First-principles data

When ZrPd3B (Pm-3m) is calculated with GAM, the density of states within about 0.2 eV of the Fermi level is 0.999 states/eV per atom, the shear modulus (Hill average) is 44.31 GPa, the Young's modulus (Hill average) is 122.1 GPa, the elastic constant C11 is 288.6 GPa, the elastic constant C12 is 105.5 GPa and the elastic constant C44 is 25.97 GPa.

We ran PBEsol on Ti2Nb2Ru (I4/mmm) and found that its elastic constant C33 is 265.5 GPa, its elastic constant C44 is 56.08 GPa, its Poisson's ratio (Hill average) is 0.347, its longitudinal speed of sound in a polycrystal is 5.701 km/s, its transverse speed of sound in a polycrystal is 2.762 km/s and its elastic Debye temperature is 368.2 K.

We ran PET-OMat-S (machine-learned potential) on In2Ga2N3As (Pmm2) (remark: without LO-TO splitting) and found that its highest zone-center phonon is 532 cm⁻¹.

We ran SevenNet-l3i5+D3(BJ) (machine-learned potential) on K2SrOsO6 (Fm-3m) and found that its shear modulus (Hill average) is 31.97 GPa, its Young's modulus (Hill average) is 83.59 GPa, its elastic constant C11 is 150.8 GPa, its elastic constant C12 is 33.16 GPa, its elastic constant C44 is 20.72 GPa and its Poisson's ratio (Hill average) is 0.307.

We ran PET-OMAD-S (machine-learned potential) on In3NSb2 (I-4m2) (remark: without LO-TO splitting) and found that its highest zone-center phonon is 346 cm⁻¹.

We ran GFN1-xTB (tight binding) on TiPd7 (Fm-3m) (+3% biaxial strain in the (001) plane) and found that its lowest optical phonon at the zone centre (negative if imaginary) is 26.84 cm⁻¹.

When BiGaSeTe2 (R-3m) is calculated with LDA, the theoretical band gap is 0.0 eV.

We ran SG4 on barium lutetium oxide (Ba3Lu2O7) (I4/mmm) (12 GPa) and found that its volume is 15 Å³ per atom.

We ran PET-MAD-S 1.6 (machine-learned potential) on Ga3Al4P6Bi (R3m) and found that its formation energy is -0.5 eV per atom.

When MgHgSi2As4 (I-4) is calculated with optPBE-vdW, the volume is 25 Å³ per atom.

We ran HSE12s on Au2SnSb (R-3m) and found that its density of states within about 0.2 eV of the Fermi level is 0.396 states/eV per atom, its mean Fermi velocity is 11.05 10⁵ m/s, its shear modulus (Hill average) is 16.65 GPa, its Young's modulus (Hill average) is 46.81 GPa, its elastic constant C11 is 109.7 GPa and its elastic constant C12 is 59.85 GPa.

We ran PBEsol on potassium silver oxide (K3AgO2) (Ibam) (remark: without LO-TO splitting) and found that its highest zone-center phonon is 439 cm⁻¹.

When RbTaF6 (Fm-3m) is calculated with TASK, the theoretical smallest direct gap is 8.166 eV.

When AgLaSn intermetallic (P6_3/mmc) is calculated with r2SCAN, the density of states within about 0.2 eV of the Fermi level is 0.210 states/eV per atom, the Drude plasma energy (mean over directions) is 1.995 eV, the Drude plasma energy (in the basal plane) is 2.270 eV, the Drude plasma energy (along c) is 1.278 eV, the resistivity times mean free path, ρλ (mean over directions) is 66.27 10⁻¹⁶ Ω m² and the resistivity times mean free path, ρλ (in the basal plane) is 53.86 10⁻¹⁶ Ω m².

We ran DD-RSH-CAM+SOC on Ga4Al4TeSe7 (P3m1) (-2% uniaxial strain along [11-20]) and found that its theoretical smallest direct gap is 1.843 eV.

We ran HSEsol+SOC on TaW2 intermetallic (Cmcm) and found that its theoretical band gap is 0.0 eV.

When LaAu2In2 intermetallic (I4/mmm) is calculated with PET-OMat-S (machine-learned potential), the volume is 25 Å³ per atom.

We ran SevenNet-0+D3(BJ) (machine-learned potential) on GaNH2 (P3m1) and found that its volume is 10 Å³ per atom.

When Hg7S2Te5 (R3m) is calculated with r2SCAN, the volume is 33 Å³ per atom.

We ran MACE-MPA-0 (machine-learned potential) on KRbAg2O4 (Amm2) and found that its bulk modulus is 31 GPa.

We ran r2SCAN on nickel palladium sulfide (Ni2PdS4) (Cmmm) (3 GPa) and found that its volume is 15 Å³ per atom.

When Pt7Cu intermetallic (Fm-3m) is calculated with HSE06, the lowest optical phonon at the zone centre (negative if imaginary) is 89.12 cm⁻¹.

We ran PET-OMat-S (machine-learned potential) on Cu2Ag intermetallic (Fd-3m) and found that its volume is 14 Å³ per atom.

When PNO2F6 (C2/m) (2 GPa) is calculated with r2SCAN+D3(BJ), the volume is 11 Å³ per atom.

We ran r2SCAN on Ti3MoIr2 intermetallic (Cmmm) and found that its density of states within about 0.2 eV of the Fermi level is 0.369 states/eV per atom.

We ran r2SCAN+D3(BJ) on Hf2SnS2Se4 (P3m1) (under biaxial strain of -3% in the (0001) plane) and found that its lattice constant a is 3.617 Å, its lattice constant c is 18.62 Å, its density is 6.733 g/cm³, its mean distance to the nearest neighbour is 2.599 Å, its shortest distance from Sn to its first shell of neighbours is 2.562 Å and its longest distance from Sn to its first shell of neighbours is 2.652 Å.

When InAl2NP2 (Imm2) ((001)-plane biaxial strain: +3%, cell clamped out of plane) is calculated with PBEsol, the energy relative to the unstrained cell is 20.69 meV/atom and the mean in-plane stress, positive in tension is 5.832 GPa.

We ran LDA on calcium palladium copper phosphide (CaPdCuP2) (I-4m2) and found that its theoretical band gap is 0.0 eV.

When Sc3ZnAl2 (P4/mmm) is calculated with PBEsol, the lowest optical phonon at the zone centre (negative if imaginary) is 118.2 cm⁻¹, the resistivity from phonons at 300 K (in the basal plane) is 20.43 μΩ cm, the resistivity from phonons at 300 K (along c) is 30.63 μΩ cm, the electron-phonon coupling constant λ is 0.187 and the electrons' mean free path at 300 K is 8.705 nm.

We ran HSE06 on B3 zinc oxide ([001] axis strained uniaxially by -2.4%) and found that its volume is 12 Å³ per atom. As measured, unstrained ZnO (P63mc) has a volume of 11.90 Å³/atom (298 K, diffraction).

We ran optB88-vdW on zirconium vanadium carbide (ZrV2C2) (R-3m) and found that its volume is 12 Å³ per atom.

We ran PBEsol on Mo2RuAl9 intermetallic (P312) (remark: without LO-TO splitting) and found that its highest zone-center phonon is 380 cm⁻¹.